Computed values

[DD-RSH-CAM with spin-orbit coupling] ThMo6Se6S2 (space group R-3): theoretical band gap = 1.13 eV
[HSE06] Ba3 Cu2 F3 Na1 Se3 (space group Pmmn, orthorhombic): theoretical band gap = 2.70 eV
[GW (G₀W₀@r2SCAN)] O8 P1 Sc2 V1 (space group I-4m2, tetragonal): theoretical band gap = 5.38 eV [experiment: ScV0.5P0.5O4 (alloy, I41/amd): band gap 3.46 eV (295 K, diffuse reflectance)]
[HSE06] CaLa2Gd2MgSi2O12 (space group I41/acd): theoretical band gap = 4.45 eV
[r2SCAN+U+rVV10] NiMo2O7 (space group P-1): theoretical band gap = 2.51 eV
[r2SCAN] C2 Ge2 Ta3 (space group P-3m1, trigonal): theoretical band gap = 0.00 eV
[r2SCAN] O4 Si2 Tl1 (space group R-3m, rhombohedral): theoretical band gap = 0.00 eV
[HSE06] K4MgTe3 (space group P21): theoretical band gap = 2.72 eV